Computed values

Calculations on S1 Se1 Sn1 in P2₁/m, #11 (-0.8% biaxial strain in the (100) plane) with DFT-LDA yield a calculated VBM–CBM gap of 0.43 eV. Experimentally, S1 Se1 Sn1 (alloy, P-3m1) has a band gap of 1.59 eV (nanostructure, diffuse reflectance). Calculations on Cu2 Ga1 O4 Sc1 in P3̄1m, #162 with WC (remark: doubtful: it includes the strain energy of another functional's geometry) yield an energy relative to the ordered P3̄m1 structure of 9.571 meV atom⁻¹. Calculations on Al1 Fe1 La2 O6 in C2/m, #12 with r2SCAN meta-GGA yield a net magnetization of 0.50 Bohr magnetons per atom. Calculations on cubic perovskite barium stannate (+2% biaxial strain in the (111) plane, other dimensions held) with PET-OMAD-S (machine-learned potential) yield an elastic strain energy of 11.65 meV atom⁻¹ and a mean in-plane stress (negative in compression) of 6.330 GPa. With HSE06@PBE, we obtain for Mg1 O3 Zn2 in P3m1, #156 (+1.5% biaxial strain in the (0001) plane) a calculated minimum direct energy gap of 2.896 eV. In experiments on Mg1 O3 Zn2 (alloy, P63mc), the band gap is 3.99 eV (film, optical transmission). Calculations on B4 Ga1 P5 in Imm2, #44 (at 0.5 GPa) with PBE0@PBE (remark: doubtful: the step to a band edge, which was taken from another method's bands, may not hold here) yield a calculated VBM–CBM gap of 1.62 eV. With DFT (PBEsol), we obtain for S1 Se3 Zn4 in Cm, #8 a crystal density of 5.096 g/cm³, an average nearest-neighbour interatomic distance of 2.383 Å, a lattice parameter along the a axis of 14.60 Å, a length of lattice vector b of 3.932 Å, a cell parameter along the c axis of 6.806 Å and a lattice parameter β (conventional cell) of 117.8 degrees. Calculations on Cd1 Pb1 Se1 Te1 in R3m, #160 (-1.6% uniaxial strain along [0001]) with r2SCAN meta-GGA yield a lattice parameter along the a axis of 4.351 Å, a cell parameter along the c axis of 20.87 Å, a crystal density of 7.662 g/cm³, an average nearest-neighbour interatomic distance of 2.983 Å, a shortest Se nearest-neighbour distance of 2.903 Å and a longest Se–neighbour distance in the first coordination sphere of 3.090 Å.